Computed values

We ran hybrid DFT (HSE06) on the Te_Se defect (site 1 of 2) in Y4AsSe3 (Cmmm) (1 of 12 replaced) (remark: doubtful: it includes the strain energy of another functional's geometry) and found that its ΔE_sub is 1.0 eV. When the H_F defect (next to 2 Ni and 1 Zn) in ZnNi2SrF8 (Cmmm) (1 of 32 replaced) is calculated with hybrid DFT (HSE06) (remark: doubtful: two programs disagree under PBEsol), the calculated largest energy gap near the Fermi level is 4.990 eV and the calculated E_LUMO − E_HOMO is 4.990 eV. In the lab, SnMnNi2 (Fm-3m) shows a volume of 13.85 Å³/atom (diffraction). When Heusler SnMnNi2 is calculated with DFT-PBEsol, the cell volume per atom is 13 Å³ per atom. When CuPdAsO (P4/nmm) is calculated with MACE-MPA-0 (machine-learned potential), the lowest zone-centre optic mode frequency (negative when imaginary) is 29.35 1/cm. We ran DFT-PBEsol on Sc8Si4CN (Cmmm) and found that its formation energy is -0.9 eV/atom. We ran hybrid DFT (HSE06) on the neutral Va_Sc defect in CoRu3Sc4 (I4/mmm) (32 atoms per supercell, pure elements as reference) (remark: doubtful: it includes the strain energy of another functional's geometry) and found that its energy of formation is 5.6 eV. We ran MACE-MPA-0+D3(BJ) (machine-learned potential) on CdAg2SiTe4 (I-42m) (remark: without LO-TO splitting) and found that its highest optical phonon frequency at Γ is 326 1/cm. We ran DFT-PBEsol on the neutral H_i defect in Ga2CoTi6 (P-62m) (27 atoms per supercell, pure elements as reference) and found that its energy of formation is -0.8 eV.